| Compound | Symmetry | Case | Functional | Mean atomic volume [A^3/atom] | experiment |
|---|---|---|---|---|---|
| O3-LiCoO2 | - | (11-20)-plane biaxial strain: -1.5% | DFT-PBEsol | 7.7 | unstrained LiCoO2 (R-3m): volume = 8.06 Å³/atom (diffraction) |
| SiGe | P-3m1, trigonal | - | DFT (LDA) | 20.6 | - |
| Y3BiO4Se2 | Amm2, orthorhombic | (010)-plane biaxial strain: -0.5% | DFT-PBEsol | 17.2 | - |
| Cd4Se3Te | P3m1, trigonal | uniaxial strain ε = +3% along [0001] | PET-OMat-S+D3(BJ) (machine-learned potential) | 30.5 | - |
| La2Sn2O7 | Fd-3m | - | DFT-PBE | 14.6 | - |
| rock salt NaCl | - | - | PBEsol+SOC | 22.0 | volume = 22.43 Å³/atom (298 K, diffraction) |
| SnWO5 | Cm, monoclinic | under an applied pressure of 5 GPa | DFT-PBEsol | 12.3 | - |
| ZrS3 | P21/m, monoclinic | (001)-plane biaxial strain: +2% | r2SCAN+D3(BJ) | 21.4 | - |
| Sc2O3 | C2/m, monoclinic | - | DFT-PBEsol | 11.9 | Sc2O3 (Ia-3): volume = 11.89 Å³/atom (296 K, diffraction) |
| ScHf2TaO8 | I-4, tetragonal | - | MACE-MPA-0 (machine-learned potential) | 11.2 | - |
| Cd4ZnTe5 | Cm, monoclinic | (001)-plane biaxial strain: -1% | Stillinger-Weber (force field) | 32.4 | - |
| rock salt CsI | - | (001)-plane biaxial strain: +1.5% | LAK | 60.0 | unstrained CsI (Pm-3m): volume = 47.62 Å³/atom (diffraction) |
| SbIn2Bi3 | P-6m2 | +1.5% biaxial strain in the (10-10) plane | DFT-PBE | 32.6 | - |
| Ni4GeSi3 | Amm2, orthorhombic | (001)-plane biaxial strain: +0.75% | DFT-PBEsol | 11.8 | - |
| Hf2ZrGeSe8 | R3m, rhombohedral | - | DFT-PBE | 23.0 | - |
| rock salt InN | - | - | DFT-r2SCAN | 12.6 | InN (P63mc): volume = 15.39 Å³/atom (diffraction) |